Computed values

## ordered GaAs0.75P0.25 (No. 215)
DFT-LDA results
calculated maximum bandgap in the neighbourhood of the Fermi energy: 0.658 eV
calculated HOMO-LUMO gap: 0.658 eV
lab value: GaAs0.75P0.25 (alloy, F-43m): band gap = 1.72 eV (film, photoluminescence)